Simulation summary

## ordered InSe0.75S0.25 (P3m1), Zn-on-In substitution (Zn(In)) (site 3 of 4), 1 in 16
PBEsol+D3(BJ) results
remark: doubtful: a missing or small moment may come from starting with too little spin, or none
total spin moment per cell: 0.000 μB
maximum site-projected spin moment: 0.000 μB

## hexagonal Na3P (0001) surface (P63/mmc), 17.7 Å film
HSE03 results
conduction band minimum below the vacuum level: 2.06 eV

## AgAl (11-20) surface (P-6m2), 5.9 Å film
DFT-PBE results
work function Φ: 4.06 eV

## LiNbO3-type LiTaO3
DFT-PBE results
cell length a: 5.193 Å
unit-cell parameter c: 13.93 Å
mass per unit volume: 7.226 g/cm^3
average nearest-neighbour interatomic distance: 1.956 Å
mean Ta–neighbor distance (6 nearest neighbors): 2.007 Å
experiment: a = 5.159, c = 13.745 Å (powder XRD), density = 7.45 g/cm³ (3m, single crystal)

## WMoTe4 (Cm), sheet, 3 layers
PBE0@PBE results
theoretical E_g (direct): 2.092 eV

## Te (C2), Sb at a substitutional site (Sb(Te)) (site 2 of 2), under +1.5% of biaxial strain in the (11-20) plane, 1 in 24
PBE+D3(BJ) results
cell length a: 7.569 Å
lattice constant b: 4.281 Å
unit-cell parameter c: 6.050 Å
average distance from the dopant site to its 2 nearest neighbors: 2.957 Å
volumetric strain based on volume per atom: 0.130 %

## In7Sb7S7PTe13 (R3)
PBEsol+D3 results
theoretical gap between the highest occupied and lowest unoccupied levels: 0.000 eV

## Pd2Zn (Pnma), neutral Zn antisite on the Pd site (Zn(Pd)) (site 1 of 2), 24-atom cell, Pd-rich
DFT-PBEsol results
remark: doubtful: it includes the strain energy of another functional's geometry
defect formation enthalpy ΔH_f: 1.46 eV

## SiTe2, 2D slab
DFT-PBEsol results
remark: doubtful
density of states within about 0.4 eV of the Fermi energy: 0.494 states/eV per atom

## AgCu (R-3m), (11-20) surface, 5.5 Å film
DFT-PBEsol results
work function Φ: 4.40 eV

## Hf2Ge (I4/mcm), Zr-on-Hf substitution (Zr(Hf)), 6.25% Zr
DFT-PBEsol results
density of states within about 0.4 eV of the Fermi energy: 0.439 states/eV per atom

## α-SnO
PBE+D3 results
density of states within about 0.2 eV of the Fermi energy: 0.037 states/eV per atom